DFT results

| Crystal | Symmetry | Case | measured | Theory | Remark | Result |
|---|---|---|---|---|---|---|
| tetragonal hafnia | - | (100) surface, 5.3 Å thick layer | bulk HfO2 (monoclinic, P21/c): smallest direct gap 5.61 eV (powder, 300 K, diffuse reflectance) | LDA | - | calculated lowest direct bandgap 2.420 eV |
| GeC | P-6m2 | sheet, 1 layer | - | rSCAN | doubtful: it includes the strain energy of another functional's geometry | formation energy per atom 0.83 eV atom⁻¹ |
| MgZn₂O₃ | Cm | neutral O vacancy (V_O) (site 2 of 6), calculated in a cell of 36 atoms | - | PBE | - | mean outward displacement of first-shell atoms from the defect site -0.116 Å; maximum host-atom displacement Δr_max 0.215 Å |
| In5As4Sb | R3m | (11-20) surface, 8.7 Å film | - | LDA | - | valence band maximum below the vacuum level 4.92 eV |
| TiNbC | P3m1 | (112̄0) surface, 7.7 Å thick layer | - | PBEsol | doubtful: it includes the strain energy of another functional's geometry | γ_surf 3.00 J/m2 |
| MnP-type molybdenum monoarsenide | - | (001) surface, 12.8 Å thick layer | - | PET-OMat-S (machine-learned potential) | - | γ_surf 1.72 J/m2 |
| BiSbTe₃ | P2/m | sheet, 1 ML | - | r2SCAN+D4 | - | CBM depth below vacuum 4.15 eV |
| InGaP₂ | P3m1 | (112̄0) surface, 8.0 Å thick layer | - | PBEsol+D3(BJ) | - | CBM depth below vacuum 3.72 eV |
| YSc₂InN₄ | I4̄m2 | (100) surface, 11.7 Å thick layer | - | PBE | - | average nearest-neighbor distance 2.237 Å; geometric slab thickness excluding atomic radii 9.481 Å; shortest nearest-neighbor distance 2.177 Å |
| NbMoS4 | P-6m2 | neutral H interstitial, 24-atom cell | - | PBE+D3(BJ) | - | DOS within ~0.4 eV of E_F 0.267 states/eV per atom |
| KPb₃ | Pm3̄m | - | - | PBEsol | doubtful | DOS within ~0.4 eV of E_F 0.457 states/eV per atom |
| Si₃C₅ | Cm | sheet, 2 monolayers | - | HSE06@PBE | doubtful | CBM depth below vacuum 3.85 eV |